Simulation summary

Crystal & Symmetry & System & Method & Remark & Result & expt. \\
\hline
Ti3Pt & Pm-3n & Pd_Pt center, 1 in 8 & MS1 & - & density of states within about 0.4 eV of the Fermi energy 1.187 states/eV per atom & - \\
SrInBF6 & P1 & - & rVV10 & - & atomic volume 17.3 Å^3/atom & - \\
(100)-oriented La3PtTe2 surface & I4/mmm & 4.5 Å film & PBEsol & - & work function Φ 2.79 eV & - \\
CoCuAl12 & Cmmm & - & EAM (force field) & - & atomic volume 15.9 Å^3/atom & - \\
ScZr3Co8 & R3m & Lu_Sc center, 1 in 4 & r²SCAN+SOC & - & density of states within about 0.4 eV of the Fermi energy 1.209 states/eV per atom & - \\
(11-20)-oriented MgY2GeO6 surface & R-3 & 10.8 Å film & vdW-DF3-opt1 & doubtful: it includes the strain energy of another functional's geometry & surface energy per unit area 1.35 J m⁻² & - \\
Au3Al3SeS5 & Cm & - & PBEsol & doubtful & m_e* 0.30 m₀ & - \\
tetragonal ZrOS & - & neutral Vac_Zr center, 24-atom cell, from the pure elements & r2SCAN & - & formation energy E_f 11.46 eV & - \\
Cr2AlC MAX phase & - & Ir_Al center, 1 in 8 & HSEsol & - & density of states within about 0.4 eV of the Fermi energy 0.278 states/eV per atom; DOS spin polarization near E_F -7.15 %; M_tot per cell 24.58 μ_B; largest single-site spin moment (m_max) 2.149 μ_B & - \\
(11-20)-oriented Hf6CN2 surface & P-31m & 11.1 Å film & vdW-DF3-opt2 & - & work function Φ 3.63 eV & - \\
ordered Ta0.25Nb0.75O2 & Immm & - & PBEsol & - & density of states within about 0.4 eV of the Fermi energy 0.457 states/eV per atom; VRH shear modulus G 99.74 GPa; E_VRH 265.1 GPa; Hill-averaged Poisson ratio 0.329; longitudinal wave speed c_L in a polycrystal 7.489 km s⁻¹; S-wave velocity of the polycrystalline material 3.782 km s⁻¹ & - \\
LaOBr & - & (101)-oriented slab, about 14 Å thick, with Bi for the outermost La & r2SCAN & - & ionisation energy 5.71 eV & - \\
Ni4ZnAl & C2/m & (100) surface, 15.3 Å film & WC & - & density of states within about 0.2 eV of the Fermi energy 0.928 states/eV per atom & - \\
TaPt4 & I4/m & - & SevenNet-0 (machine-learned potential) & - & VRH shear modulus G 40.57 GPa; E_VRH 115.4 GPa; elastic tensor component C11 290.3 GPa; elastic tensor component C12 227.8 GPa; elastic tensor component C13 231.9 GPa; elastic tensor component C33 262.1 GPa & - \\
Mn2Fe2Co3Ni9 & Pmm2 & Pd_Ni center (site 9 of 9), 11.1% Pd & r2SCAN & - & density of states within about 0.4 eV of the Fermi energy 0.540 states/eV per atom; DOS spin polarization near E_F -45.26 %; M_tot per cell 24.18 μ_B; largest single-site spin moment (m_max) 3.659 μ_B & - \\
Sr2SnO4 & Cmce & Sc_Sn center, 25% Sc & r2SCAN & - & M_tot per cell 1 μ_B; largest single-site spin moment (m_max) 0.245 μ_B & - \\
CaY2Ag6 & P6/mmm & neutral Vac_Y center, 27-atom cell & r2SCAN & - & mean radial displacement of the defect's first coordination shell (positive outward) -0.057 Å; largest displacement magnitude among host-lattice atoms 0.102 Å & - \\
SrCaNF & R3m & - & PBEsol & - & m_e* 0.38 m₀ & - \\
perovskite CaTiO3 & Pnma & Ag_Ti center, 1 in 8 & MACE-MPA-0 (machine-learned potential) & - & energy of substitution 10.59 eV & - \\
Fe3Al2Ge & P63/mmc & Ru_Fe center, 1 in 18 & PBEsol & - & density of states within about 0.4 eV of the Fermi energy 0.619 states/eV per atom; DOS spin polarization near E_F -39.19 %; M_tot per cell 25.84 μ_B; largest single-site spin moment (m_max) 1.657 μ_B & - \\
FeB4 & Pnnm & Ni substituting for Fe, 1 in 8 & PET-OMat-S (machine-learned potential) & - & energy of substitution 1.42 eV & - \\
(11-20)-oriented Ga4AlN2P3 surface & R3m & 5.4 Å film & HSE12s & - & calculated E_g 1.60 eV & - \\
rock-salt CrN & Fm-3m & - & optB86b-vdW & not the ground state & density of states within about 0.4 eV of the Fermi energy 1.001 states/eV per atom; DOS spin polarization near E_F 49.51 %; largest single-site spin moment (m_max) 1.981 μ_B & ordered moment 2.4 μB (for Cr, in the orthorhombic phase below the Néel point, by neutron diffraction) \\
Ag4Ga4TeSSe6 & P1 & - & LDA & doubtful: it includes the strain energy of another functional's geometry & formation enthalpy -0.27 eV atom⁻¹ & - \\
Hf2Ni3CuAl2 & P3m1 & (11-20) surface, 4.1 Å film & PBEsol & - & surface energy per unit area 2.17 J m⁻² & - \\
MgZn4S4Se & Imm2 & (100) surface, 5.8 Å film & BEEF-vdW & doubtful: it includes the strain energy of another functional's geometry & surface energy per unit area 0.52 J m⁻² & - \\
CaMg6In4 & P-6m2 & Cd_In center (6-fold site), 1 in 12 & r2SCAN & - & density of states within about 0.4 eV of the Fermi energy 0.330 states/eV per atom & - \\
LiLaAg2P2 & - & (10-10)-oriented slab, about 15 Å thick (on the ordered crystal's own axes), with Cu for the outermost Ag & PBEsol & - & ionisation energy 3.34 eV & - \\
Cs2MgBr3Cl & Immm & - & MACE-MPA-0+D3(BJ) (machine-learned potential) & - & atomic volume 34.9 Å^3/atom & - \\
(11-20)-oriented FeCu2Al4 surface & R-3m & 10.2 Å film & r2SCAN & - & work function Φ 4.61 eV & - \\
In7NP3As3 & Imm2 & neutral As-on-P antisite (site 1 of 3), 28-atom cell, from the pure elements & HSE06 & doubtful: it includes the strain energy of another functional's geometry & formation energy E_f -0.02 eV & - \\
MnRuCoGa & F-43m & (110) surface, 8.2 Å film & r2SCAN & - & calculated E_g 0.00 eV & - \\